Task: estimate the HSE06 result for orthorhombic Ba2CrS3 (barium chromium sulfide) in Pnma, orthorhombic.
Answer: computed Eg 1.06 eV

Q: What does HSE06 give for hexagonal CaCuP (calcium copper phosphide) in P-6m2, hexagonal?
A: The computed Eg is 0.00 eV.
Experiment gives CaCuP (hexagonal, planar Cu-P sheets, P63/mmc) a band gap of 0.9 eV (film, optical transmission and reflection).

Q: What does HSE06 give for orthorhombic Fe(NH3)2PO4 in Pnma, orthorhombic?
A: The computed Eg is 4.08 eV.

Task: estimate the r2SCAN+rVV10 result for monoclinic Rb2CdZn2Se4 (rubidium cadmium zinc selenide) in C2/m, monoclinic.
Answer: computed Eg 1.93 eV

Task: estimate the r2SCAN result for triclinic RbAg2TiF8 (rubidium silver titanium fluoride) in P-1, triclinic.
Answer: computed Eg 0.47 eV

Task: estimate the HSE06 result for orthorhombic CsLiPaSe3 (cesium lithium protactinium selenide) in Cmcm, orthorhombic.
Answer: computed Eg 2.42 eV

Task: estimate the r2SCAN result for monoclinic KCN in Cc, monoclinic.
Answer: computed Eg 5.60 eV

Q: What does HSE06 give for rhombohedral Zn3Rh3O8 (zinc rhodium oxide) in R-3m, rhombohedral?
A: The computed Eg is 0.00 eV.

Q: What does r2SCAN give for CeSbO4Cl in C2/m?
A: The computed Eg is 1.69 eV.

Q: What does HSE06 give for monoclinic Rb2Ag2MgBr6 (rubidium silver magnesium bromide) in C2/m, monoclinic?
A: The computed Eg is 3.22 eV.

Task: estimate the r2SCAN result for orthorhombic intermetallic TaCoRuPt in Pmmm, orthorhombic.
Answer: computed Eg 0.00 eV

Q: What does r2SCAN give for rhombohedral YRuF6 (yttrium ruthenium fluoride) in R-3, rhombohedral?
A: The computed Eg is 0.77 eV.

Task: estimate the HSE06 result for orthorhombic Li2HgPdF8 (lithium mercury palladium fluoride) in Cmmm, orthorhombic.
Answer: computed Eg 3.21 eV

Task: estimate the HSE06 result for FeBO3 in P21/c.
Answer: computed Eg 3.81 eV

Q: What does HSE06 give for tetragonal KAlTe2 (potassium aluminum telluride) in I4/mcm, tetragonal?
A: The computed Eg is 2.43 eV.

Task: estimate the HSE06 result for In2TiO5 in Pnma.
Answer: computed Eg 3.69 eV

Q: What does HSE06 give for tetragonal Ca2NF in I41/amd, tetragonal?
A: The computed Eg is 2.82 eV.

Q: What does HSE06 give for triclinic VSbO2F6 in P-1, triclinic?
A: The computed Eg is 4.79 eV.

Q: What does r2SCAN give for rhombohedral intermetallic BaAu6Zn in R-3m, rhombohedral?
A: The computed Eg is 0.00 eV.

Task: estimate the r2SCAN+rVV10 result for S in C2.
Answer: computed Eg 2.27 eV
Experimentally, S (Fddd) has a band gap of 2.65 eV (direct).

Q: What does r2SCAN+U give for orthorhombic CoRuO4 (cobalt ruthenium oxide) in Pnc2, orthorhombic?
A: The computed Eg is 0.00 eV.

Q: What does HSE06 give for tetragonal NaAcTe2O8 in I-4, tetragonal?
A: The computed Eg is 4.29 eV.

Task: estimate the HSE06 result for rhombohedral NpHO in R-3m, rhombohedral.
Answer: computed Eg 1.86 eV

Task: estimate the GW (G0W0@HSE06) result for β-GeTe.
Answer: computed Eg 0.37 eV
Measurements on GeTe (R3m) find an optical gap of 0.8 eV (crystalline, approximate absorption edge, probably Burstein-shifted above the true gap).

Q: What does r2SCAN give for K2ZnPu3O12 in P-1?
A: The computed Eg is 0.91 eV.

Q: What does r2SCAN+rVV10 give for orthorhombic Rb3TlSb2 (rubidium thallium antimonide) in Ibam, orthorhombic?
A: The computed Eg is 0.72 eV.

Q: What does HSE06 give for Mg2Cr3O8 in P-1?
A: The computed Eg is 2.00 eV.

Task: estimate the HSE06 result for Rb3Ce3ThSe8 in R-3m.
Answer: computed Eg 3.02 eV

Q: What does HSE06 give for rhombohedral NaTlS2 (sodium thallium sulfide) in R-3m, rhombohedral?
A: The computed Eg is 1.53 eV.

Task: estimate the r2SCAN+rVV10 result for C8H8N6O12 in P-1.
Answer: computed Eg 2.41 eV

Task: estimate the r2SCAN result for Rb3KF6 in C2/m.
Answer: computed Eg 1.08 eV

Task: estimate the r2SCAN result for Sc3Rh7P4 in C2/m.
Answer: computed Eg 0.00 eV